- tetragonal BaSc₂Ti₃Ru₄ in P4/nmm, no. 129, (001) slab: r²SCAN workfunction 2.94 eV
- Cd4OF6 in P-43m: r²SCAN volume per atom 14.8 Å³/atom; vs observed: Cd4OF6 (P42/nmc): volume = 13.82 Å³/atom (293 K, diffraction)
- tetragonal rhenium disilicide (ReSi₂) in I4/mmm, no. 139: r²SCAN density ρ 10.29 g cm⁻³, formation energy ΔE_cp relative to the most competing phases 238 meV/atom, cohesive energy (E_coh) 5.72 eV/atom, density of states at the Fermi level 0.40 per eV per atom; vs observed: density = 10.66 g/cm³ (tetragonal)
- orthorhombic CdTaF₇ in Imma, no. 74: r²SCAN volume per atom 18.5 Å³/atom
- monoclinic LiCrGeO₄ in P2/m, no. 10: r²SCAN+U magnetization M 0.00 μB/atom
- orthorhombic calcium magnesium silicide (CaMgSi) in Pnma, no. 62, (100) slab: RPBE (remark: on (100), nearest to Si) dissociative adsorption barrier of gas-phase N₂ (RPBE) 1.12 eV
- orthorhombic strontium zinc oxide (SrZnO₂) in Pnma, no. 62: HSE calculated band gap 3.84 eV; vs observed: SrZnO2 (Pnma): band gap = 3.95 eV (nanostructure, optical absorption edge)
- cubic Zr₄Cu₇Ga₄ in P-43m, no. 215: r²SCAN density ρ 7.87 g cm⁻³, formation energy ΔE_cp relative to the most competing phases 64 meV/atom, cohesive energy (E_coh) 4.44 eV/atom, density of states at the Fermi level 0.31 per eV per atom
- orthorhombic LiAlTiO₄ in Imma, no. 74, (110) slab: r²SCAN (remark: may be polar) E_surf 1.34 J/m^2
- LiAg2TaS4 in I-42m, (001) surface: HSE06, with the vacuum from r²SCAN+rVV10 ionization energy I from DFT-HSE06 6.65 eV, EA (HSE06, most stable surface) 3.98 eV
- GaSb grown at 500 °C (anion share 0.55) with Zn at a doping level of 10^19.3 cm⁻³: our DFT code (r²SCAN) (remark: an upper limit) log₁₀ of the concentration of compensating charges in cm⁻³ 12
- perovskite CsCaH3 in Pm-3m: r²SCAN density ρ 3.00 g cm⁻³, formation energy ΔE_cp relative to the most competing phases 6 meV/atom, cohesive energy (E_coh) 2.46 eV/atom
- calcite lutetium borate in R-3c, no. 167: r²SCAN formation energy -3.31 eV/atom
- ZrSe3 in P21/m: vdW-DF-cx density ρ 5.85 g cm⁻³, formation energy ΔE_cp relative to the most competing phases -60 meV/atom, density of states at the Fermi level 0.09 per eV per atom
- rhombohedral HgInAsTe in R3m, no. 160: GGA-PBE volume per atom 33.0 Å³/atom
- GaSe grown at 750 °C (anion share 1) with Cd at a doping level of 10^17.45 cm⁻³: HSE06 defect energies in mass action common logarithm of the number of holes per cubic centimeter 16.06, log₁₀ of the concentration of compensating charges in cm⁻³ 14.64
- tetragonal Tm₅Pd₂Tl in I4/mcm, no. 140, H at an interstitial site: r²SCAN (remark: 4f moments left out) H binding energy (one added atom) 1.25 eV, ΔV_rel(H_i) -0.6 Å3, change in total magnetization of the cell upon insertion of one H atom 0.00 Bohr magnetons
- cubic Zn₄B₆O₁₂Te in I-43m, no. 217: r²SCAN volume per atom 10.1 Å³/atom
- tetragonal K₄OBr₂ in I4/mmm, no. 139: rev-vdW-DF2 magnetization M 0.00 μB/atom
- Si: silicon with 4 Si added, in charge state +2, structure d6c5be: our DFT code (PBEsol) energy referenced to the starting point 1.19 eV
- cubic CaScRh₂ in Fm-3m, no. 225: GGA-PBE formation energy -0.60 eV/atom
- 3C-SiC NV⁻ colour centre with Ge+Ge+Ge in side positions and strain components of (−2, −2, +2)%: our DFT code (PBE) ZPL 1.458 eV, Huang–Rhys S factor 1.63, Stark dipole Δμ_z 1.01 D
- orthorhombic Ca₃Si₄ in Immm, no. 71, (101) slab: r²SCAN workfunction 3.43 eV
- hexagonal BaNi₂Al₉ in P6/mmm, no. 191, H at an interstitial site: r²SCAN H binding energy (one added atom) -0.37 eV, ΔV_rel(H_i) 3.4 Å3, change in total magnetization of the cell upon insertion of one H atom 0.00 Bohr magnetons
- ZrAgHg2 in P4/mmm: GGA-PBE volume per atom 21.2 Å³/atom
- tetragonal BaPd₂Ge₂ in I4/mmm, no. 139, (101) slab: r²SCAN+rVV10 E_surf 0.97 J/m^2
- Si in Ge(001) at +1% strain under Te at Δμ = −0.2 eV: VASP (PBE) surface energy per unit area 0.473 J/m^2, chemical-potential margin to the nearest phase boundary 0.37 eV, segregation energy ΔE_seg -0.0772 eV
- SiMe(iPr)2(NMe2), 250 °C: B3LYP-D3(BJ) energies with OrbMol vibrations in transition-state theory common logarithm of the selectivity for the oxide surface 9.91
- rhombohedral Cu₂RhIrO₄ in R-3m, no. 166: r²SCAN volume per atom 12.0 Å³/atom
- thallium ejected from its site in the GaAs lattice: GGA-PBEsol Frenkel defect energy 4.82 eV, relaxation volume per defect pair -3.47 Å3
- (111) surface of iridium strained by +1.5% and held at 400 °C: our DFT code (PBE) d-band centre (ε_d) -2.33 eV, minimum site-exchange energy with the second layer 0.00 eV, C–O stretch frequency of on-top CO 2045 cm⁻¹, degree of surface coverage by CO 0.28 ML
- monoclinic Li₂NiO₃ in C2/m, no. 12: r²SCAN modulus of rigidity 91 GPa, Young modulus 223 GPa